First-principles data

compound; space group; case; functional; remark; result; experiment
CoPdGe2Si2; No. 166; -; r2SCAN+rVV10; -; ΔHf -0.21 eV per atom; -
Au2AsPO8; No. 5; uniaxially strained by +1.2% along [010]; HSE06; -; theoretical energy gap 3.60 eV; -
SiO2; No. 182; uniaxially strained by +2.4% along [0001]; HSE06; -; lowest optical-branch frequency at the BZ center (negative for an imaginary mode) 41.68 cm-1; -
Ga3SeS2; No. 2; -; r2SCAN+rVV10; doubtful: it includes the strain energy of another functional's geometry; enthalpy of mixing ΔH_mix from the R-3m end members GaS and GaSe 2.880 meV/atom; -
Ti2CN4; No. 164; -; HSE06; -; electron band mass 0.99 mₑ; -
LaZr3; No. 123; -; PBEsol; -; "lowest optical-branch frequency at the BZ center (negative for an imaginary mode) 60.11 cm-1; e-ph resistivity at 300 K (I ∥ ab) 53.73 micro-ohm cm; phonon-limited electrical resistivity ρc at 300 K 71.00 micro-ohm cm; electron-phonon coupling constant λ 1.407; electron mean free path (EMFP) at 300 K 1.549 nm"; -
Cu2HgSiSe2Te2; C2; -; LDA; doubtful: it includes the strain energy of another functional's geometry; ΔHf -0.17 eV per atom; -
Ag2CO3; P21/m; at 10 GPa; HSE06; -; theoretical energy gap 2.07 eV; Ag2CO3 (monoclinic, P21/m) at ambient pressure: band gap 2.36 eV (powder, UV-vis diffuse reflectance)
SrCa2LaNi; No. 123; -1.5% isotropic strain within the (100) plane; SevenNet-l3i5 (machine-learned potential); without LO-TO splitting; highest-frequency Γ mode without LO–TO splitting 202 cm-1; -
Li2O; Pnma; -2.4% biaxial strain in the (001) plane; PBE0; -; theoretical energy gap 8.54 eV; unstrained Li2O (Fm-3m): optical gap 6.6 eV (optical absorption)
Y4Sb3As; No. 221; -; PET-OMAD-S (machine-learned potential); -; ΔHf -1.27 eV per atom; -
BeCd2ZnS4; No. 160; -; PET-OMAD-S+D3(BJ) (machine-learned potential); -; "C44 19.14 GPa; Poisson's ratio (Hill) 0.354; longitudinal acoustic velocity (polycrystalline average) 4.827 km/s; transverse wave speed cT in a polycrystalline solid 2.294 km/s; Debye temperature from elastic constants 283.3 K"; -